crystal	space group	expt.	functional	result
MgSb2O6	C2/m, No. 12	MgSb2O6 (P42/mnm): volume 10.97 Å³/atom (diffraction)	DFT (r2SCAN)	volume 12.3 Å³ per atom
SrHfPb2O6	P4mm	-	r²SCANh	calculated smallest direct gap 2.776 eV